## AuBrCuI (Pmm2), at 4.5 GPa
DFT-PBEsol results
calculated E$_{g}$: 0.00 eV

## Rb2Pd3Se4 (Fddd)
PBEsol0 results
calculated E$_{g}$: 2.51 eV

## PdNi3Si4 (Pm), +3% biaxial strain in the (001) plane, other dimensions held
DFT-PBEsol results
calculated E$_{g}$: 0.00 eV

## RbKTiCl6 (F-43m), +1% uniaxial strain along [001], other dimensions held
GW (G0W0 from PBEsol) results
calculated E$_{g}$: 4.70 eV

## NbReB (Fmmm), +3% uniaxial strain along [001], other dimensions held
DFT-PBE results
calculated E$_{g}$: 0.00 eV

## AlAs$_{4}$Ga$_{2}$In (Cm)
rSCAN results
calculated E$_{g}$: 0.60 eV

## Al$_{4}$SSe$_{2}$Te (P3m1), on the lattice of Ga4TeSe2S
PBE0@PBE results
calculated E$_{g}$: 2.19 eV

## chalcopyrite AlCuSe$_{2}$ (I$\bar{4}$2d)
DFT-PBEsol results
calculated E$_{g}$: 0.92 eV
measured: band gap = 2.67 eV (295 K)

## rhombohedral MoS$_{2}$, +0.75% biaxial strain in the (0001) plane
GW (G0W0 from PBE) results
calculated E$_{g}$: 1.11 eV

## tetragonal O$_{3}$PbTi (P4mm), +1% biaxial strain in the (001) plane, other dimensions held
PBE0 results
calculated E$_{g}$: 3.97 eV

## PtSe$_{4}$Ta (C2/c)
optB88-vdW results
calculated E$_{g}$: 0.00 eV

## cubic perovskite O$_{3}$PbSn (Pm$\bar{3}$m), on the lattice of BaSnO3
DFT-PBE results
calculated E$_{g}$: 0.55 eV
measured: unstrained O3PbSn (Fd-3m): band gap = 2.8 eV (powder, UV-vis diffuse reflectance)

## Ca3In (Fm-3m), -1% biaxial strain in the (001) plane
WC results
calculated E$_{g}$: 0.00 eV

## SiO2 (C2/c)
AM05 results
calculated E$_{g}$: 5.75 eV
measured: SiO2 (α-quartz, P3121): band gap = 8.9 eV

## HgZnSe2 (R3m)
PBE0 results
calculated E$_{g}$: 1.28 eV

## NTe$_{2}$TiZr, freestanding sheet, -0.75% biaxial strain in its plane
DFT-PBE results
calculated E$_{g}$: 0.00 eV

## F$_{6}$LaLu (P2/m)
DFT-PBE results
calculated E$_{g}$: 6.46 eV

## MoS$_{3}$, freestanding sheet
DFT (LDA) results
calculated E$_{g}$: 0.53 eV

## TaNbP2 (Imm2), -2% biaxial strain in the (001) plane
LAK results
calculated E$_{g}$: 0.00 eV

## CdMgO$_{6}$Sn$_{2}$ (Cm), -2% uniaxial strain along [100]
DFT-PBE results
calculated E$_{g}$: 1.27 eV

## BiSbSe2Br2 (P21/m), on the lattice of BiSbSe2I2
DFT-HSE06 results
calculated E$_{g}$: 1.89 eV

## AuAg7InPb (Pm)
vdW-DF-C09 results
calculated E$_{g}$: 0.00 eV

## KSrZrNbO6 (P4/nmm), +2.25% biaxial strain in the (001) plane
HSE06@PBE results
calculated E$_{g}$: 2.96 eV

## As$_{4}$Mo$_{5}$ (I4/m), +2.25% shear strain between [100] and [001]
DFT-PBEsol results
calculated E$_{g}$: 0.00 eV

## Br$_{6}$GdLu, freestanding sheet
DFT-HSE06 results
calculated E$_{g}$: 5.44 eV

## O$_{6}$RuSnSr$_{2}$ (I4/m)
DFT-HSE06 results
calculated E$_{g}$: 1.77 eV

## O$_{6}$Se$_{2}$Ti (P2$_{1}$/c), -3% biaxial strain in the (100) plane
HSE03 results
calculated E$_{g}$: 3.70 eV

## O$_{2}$Ti (P3$_{2}$21), +2.4% biaxial strain in the (11-20) plane
DFT-r2SCAN results
calculated E$_{g}$: 3.76 eV
measured: O2Ti (TiO2(B)): band gap = 3.0 eV (n-type)

## Ga$_{2}$LaO$_{6}$Y (P4/mmm), at 6 GPa
DFT-PBEsol results
calculated E$_{g}$: 3.03 eV

## ScAlN2 (P-3m1), -0.75% biaxial strain in the (0001) plane
DFT-PBEsol results
calculated E$_{g}$: 0.21 eV

## CaGeO$_{6}$Ti$_{2}$ (Fm$\bar{3}$m), at 9 GPa
DFT-PBEsol results
calculated E$_{g}$: 2.02 eV

## Al$_{3}$AsGa$_{2}$N$_{4}$ (Imm2)
rVV10 results
calculated E$_{g}$: 0.00 eV